ordered NaMnAs₀.₅Sb₀.₅ in No. 99 ((001) plane strained biaxially by -1.5%) was studied in PBEsol, where its cell volume per atom equals 20.5 Å^3/atom.
Within PET-MAD-S 1.6 (machine-learned potential), a freestanding sheet of NbTaPdS₆ (uniaxial strain of +6% parallel to the shortest primitive vector, no Poisson relaxation) is found to have an energy relative to the unstrained structure of 35.00 meV atom⁻¹ and an in-plane uniaxial stress (+ tensile, − compressive) of 5.560 N/m.
Within PBE, Sc₂YN₃ in No. 63 (-1.5% [010] uniaxial strain) is found to have a cell volume per atom of 14.7 Å^3/atom.
As measured, NbFeSb (F-43m) has a band gap of 0.51 eV (at an unstated temperature, from high-temperature transport measurements). half-Heusler niobium iron antimonide was studied in PBEsol0, where its calculated E_gap equals 1.95 eV.
Within PBEsol, IrPtRu₂Si₄ in No. 6 (remark: doubtful: it includes the strain energy of another functional's geometry) is found to have an E_f of -0.70 eV atom⁻¹.
NiPdPt₂Si₄ in No. 6 ((100) plane strained biaxially by -2.4%) was studied in PBE, where its DOS near EF (about ±0.2 eV) equals 0.284 states/eV per atom, its energy relative to the unstrained structure equals 14.17 meV atom⁻¹ and its average in-plane normal stress (+ tensile, − compressive) equals -6.353 GPa.
Sn3S5Se in P3m1 (-0.75% biaxial strain in the (0001) plane) was studied in PBE+D3(BJ), where its perpendicular strain ε⊥ along the (0001) normal equals 0.688 %.
NiCoSi₄ in No. 123 was studied in PBE, where its DOS near EF (about ±0.4 eV) equals 0.201 states/eV per atom and its ΔE relative to the R3̄m configuration equals -3.404 meV atom⁻¹.
Within SevenNet-l3i5+D3(BJ) (machine-learned potential), aluminium monoxycarbide (Al₂CO) in No. 115 is found to have a cell volume per atom of 11.3 Å^3/atom.
A freestanding sheet of SbAsSeTe₂ was studied in PBEsol, where its nearest-neighbor distance averaged over all atoms equals 2.863 Å, its separation of the outermost nuclei along the surface normal equals 6.790 Å, its lattice parameter a equals 4.031 Å and its average of the 6 shortest interatomic distances from the As site equals 2.818 Å.
Within HSE06, SnHfSe₂Te₂ in No. 10 is found to have a calculated E_gap of 0.00 eV.
Within PBE, ordered W₀.₅Mo₀.₅O₃ in No. 99 (3 GPa) (remark: without LO-TO splitting) is found to have a maximum zone-center phonon frequency (no LO-TO splitting) of 1005 1/cm.
Zr5Nb in Pmmm was studied in optB88-vdW, where its E_f equals 0.10 eV atom⁻¹.
ordered CoNiSi₀.₅Ge₀.₅ in No. 6 (+1.5% strain along the [001] axis, no transverse cell relaxation) was studied in PET-OMat-S (machine-learned potential), where its energy relative to the unstrained structure equals 2.337 meV atom⁻¹ and its longitudinal stress in uniaxial tension (+) or compression (−) equals 4.312 GPa.
ordered Zr₀.₅Ti₀.₅N in No. 166 was studied in PBE, where its density equals 6.369 g cm⁻³, its nearest-neighbor distance averaged over all atoms equals 2.193 Å, its lattice parameter a equals 3.139 Å, its unit-cell parameter c equals 15.31 Å and its average of the 6 shortest interatomic distances from the Ti site equals 2.167 Å.
Within PBE, ordered Sn₀.₅Si₀.₅O₂ in No. 4 ((100) plane strained biaxially by +1.6%, remaining dimensions unchanged) is found to have an energy relative to the unstrained structure of 1.029 meV atom⁻¹ and an average in-plane normal stress (+ tensile, − compressive) of 0.827 GPa.
Al₂B₂N₃As in No. 25 was studied in rVV10, where its E_f equals -0.45 eV atom⁻¹.
Ti₂CaPbO₆ in No. 123 was studied in PBEsol, where its density equals 6.234 g cm⁻³, its nearest-neighbor distance averaged over all atoms equals 2.088 Å, its lattice parameter a equals 3.880 Å, its unit-cell parameter c equals 7.770 Å and its average of the 12 shortest interatomic distances from the Pb site equals 2.785 Å.
ZnSc₂Si in No. 123 (6 GPa) was studied in r²SCAN, where its calculated E_gap equals 0.00 eV.
Within HSE06@PBE, NaBH4 in P42/nmc (started as P-421c) is found to have a calculated smallest valence-to-conduction band gap at the same k-point of 7.467 eV.
Within PBE, AlGa₄YN₆ in No. 156 is found to have an electron band mass of 0.19 mₑ.
Ba2HfTe4 in I4/mmm was studied in PBE (remark: doubtful), where its DOS near EF (about ±0.2 eV) equals 0.084 states/eV per atom.
Within PBE+U, CoGd₂Si₂ in No. 12 is found to have a largest local magnetic moment (spin contribution) of 7.050 μB.
Within HSE06@PBE, HfF₂I₂ in No. 65 (+0.8% [100] uniaxial strain) is found to have a calculated smallest valence-to-conduction band gap at the same k-point of 2.963 eV.